Computed values

* RhCoAl2 (P4/mmm): DFT (PBE) lowest Γ-point phonon frequency excluding acoustic modes (imaginary reported as negative) 164.7 cm⁻¹
* LaAu (Cmcm, #63): DFT (PBEsol) lowest Γ-point phonon frequency excluding acoustic modes (imaginary reported as negative) 60.31 cm⁻¹
* wurtzite BeO, (0001) in-plane biaxial strain of +0.5%: DFT (PBEsol) lowest Γ-point phonon frequency excluding acoustic modes (imaginary reported as negative) 324.9 cm⁻¹, average ε∞ 3.126; vs experiment: unstrained BeO (alpha, P63mc): electronic permittivity = 3 (300 K, approximate)
* FeCoNi2 (F-43m, #216): SevenNet-0 (machine-learned potential) lowest Γ-point phonon frequency excluding acoustic modes (imaginary reported as negative) 170.9 cm⁻¹
* AuB3As3 (Pm): PET-MAD-S 1.6 (machine-learned potential) lowest Γ-point phonon frequency excluding acoustic modes (imaginary reported as negative) -100.1 cm⁻¹
* WMoSe2Te2 (P-6m2, #187): DFT-LDA lowest Γ-point phonon frequency excluding acoustic modes (imaginary reported as negative) 30.26 cm⁻¹
* GeSi3 (C2/m, #12), at 3 GPa: Tersoff (force field) lowest Γ-point phonon frequency excluding acoustic modes (imaginary reported as negative) 142.0 cm⁻¹
* CaH2 (P4_2/mnm, #136), at 16 GPa: DFT (PBE) lowest Γ-point phonon frequency excluding acoustic modes (imaginary reported as negative) -563.4 cm⁻¹
* NbZrSn2O8 (P-4m2): MACE-MPA-0 (machine-learned potential) lowest Γ-point phonon frequency excluding acoustic modes (imaginary reported as negative) -58.59 cm⁻¹
* CaGaGeH (P3m1, #156): PET-OMat-S (machine-learned potential) lowest Γ-point phonon frequency excluding acoustic modes (imaginary reported as negative) 141.2 cm⁻¹
* Bi2RuFeO6 (Cm, #8): MACE-MPA-0 (machine-learned potential) lowest Γ-point phonon frequency excluding acoustic modes (imaginary reported as negative) -41.79 cm⁻¹
* B2 CoGa, under uniaxial strain of +1.6% in the [111] direction, other dimensions fixed: DFT (PBE) lowest Γ-point phonon frequency excluding acoustic modes (imaginary reported as negative) 208.7 cm⁻¹
* Sn3C2Ge (P3m1, #156): PET-OMAD-S (machine-learned potential) lowest Γ-point phonon frequency excluding acoustic modes (imaginary reported as negative) 52.52 cm⁻¹
* beta-Si3N4 (P6_3/m, #176), ε_biax = -2.4% in the (10-10) plane, all other strains zero: DFT (PBEsol) lowest Γ-point phonon frequency excluding acoustic modes (imaginary reported as negative) 163.1 cm⁻¹, average ε∞ 4.260; vs experiment: unstrained Si3N4 (P63/m): electronic permittivity = 4
* GaAlSb2 (Pmc2_1, #26): DFT (PBE) lowest Γ-point phonon frequency excluding acoustic modes (imaginary reported as negative) 42.06 cm⁻¹
* ZrNiP (P-62m, #189): SevenNet-l3i5 (machine-learned potential) lowest Γ-point phonon frequency excluding acoustic modes (imaginary reported as negative) 107.9 cm⁻¹
* Sc2YN3 (P-3m1, #164): SevenNet-l3i5 (machine-learned potential) lowest Γ-point phonon frequency excluding acoustic modes (imaginary reported as negative) 142.7 cm⁻¹
* Y2GaAlN4 (P2/m, #10), fixed Y2ScAlN4 cell: DFT (PBEsol) lowest Γ-point phonon frequency excluding acoustic modes (imaginary reported as negative) -42.24 cm⁻¹
* rutile MgF2 (P4_2/mnm, #136), (001) in-plane biaxial strain of -1.2%: DFT (PBEsol) lowest Γ-point phonon frequency excluding acoustic modes (imaginary reported as negative) 73.86 cm⁻¹, average ε∞ 2.046, directionally averaged long-wavelength refractive index 1.430, Δn (ne − no) 0.014; vs experiment: unstrained MgF2 (P42/mnm): refractive index = 1.378 (293 K), size of the birefringence = 0.012 (single crystal, at 589.3 nm); unstrained MgF2 (rutile, P42/mnm): electronic permittivity = 1.9
* alpha-Ga, (100) in-plane biaxial strain of +1%: SevenNet-0 (machine-learned potential) (remark: doubtful: it relaxed to a cell whose proportions differ from the given one's by over 8%) lowest Γ-point phonon frequency excluding acoustic modes (imaginary reported as negative) 59.93 cm⁻¹
* Co4AgCu3 (I4/mmm, #139): SevenNet-l3i5 (machine-learned potential) lowest Γ-point phonon frequency excluding acoustic modes (imaginary reported as negative) 96.23 cm⁻¹
* Ga2TeSe, ultrathin sheet, both in-plane lattice constants changed by +1%: PET-OMat-S (machine-learned potential) lowest Γ-point phonon frequency excluding acoustic modes (imaginary reported as negative) 46.82 cm⁻¹
* rocksalt ZrN (Fm-3m, #225), (001) in-plane biaxial strain of -1.5%: RPBE lowest Γ-point phonon frequency excluding acoustic modes (imaginary reported as negative) 447.2 cm⁻¹
* A-type Lu2O3: DFT (PBEsol) lowest Γ-point phonon frequency excluding acoustic modes (imaginary reported as negative) 100.9 cm⁻¹, average ε∞ 4.634, directionally averaged long-wavelength refractive index 2.153, Δn (ne − no) -0.035; vs experiment: Lu2O3 (C, Ia-3): refractive index = 1.927 (at 589 nm); Lu2O3 (Ia-3): electronic permittivity = 4
* Hf2TaTiO8 (P-4m2, #115): MACE-MPA-0 (machine-learned potential) lowest Γ-point phonon frequency excluding acoustic modes (imaginary reported as negative) -130.0 cm⁻¹
* AuHgPbSb2 (Cm, #8): PET-MAD-S 1.6 (machine-learned potential) lowest Γ-point phonon frequency excluding acoustic modes (imaginary reported as negative) 11.29 cm⁻¹
* B4Sb3P (P-43m): DFT (PBE) lowest Γ-point phonon frequency excluding acoustic modes (imaginary reported as negative) 132.2 cm⁻¹
* CuAu-I ordered GaInAs2 (P-4m2), at 1.5 GPa: r2SCAN+rVV10 lowest Γ-point phonon frequency excluding acoustic modes (imaginary reported as negative) 59.74 cm⁻¹
* LiInO2 (P6_3/mmc, #194): MACE-MPA-0 (machine-learned potential) lowest Γ-point phonon frequency excluding acoustic modes (imaginary reported as negative) -147.1 cm⁻¹
* Nb4CrC2N3 (P-6m2): PET-OMat-S (machine-learned potential) lowest Γ-point phonon frequency excluding acoustic modes (imaginary reported as negative) 111.9 cm⁻¹
* Hg2SeTe (R3m), at 6 GPa: Stillinger-Weber (force field) lowest Γ-point phonon frequency excluding acoustic modes (imaginary reported as negative) 40.58 cm⁻¹
* CaZrO3 (P3m1, #156), (0001) in-plane biaxial strain of -1%: DFT-LDA lowest Γ-point phonon frequency excluding acoustic modes (imaginary reported as negative) 173.0 cm⁻¹, average ε∞ 4.660, directionally averaged long-wavelength refractive index 2.159, Δn (ne − no) -0.065; vs experiment: unstrained CaZrO3 (orthorhombic perovskite, Pnma): refractive index = 2.06 (at 589 nm, greatest principal value)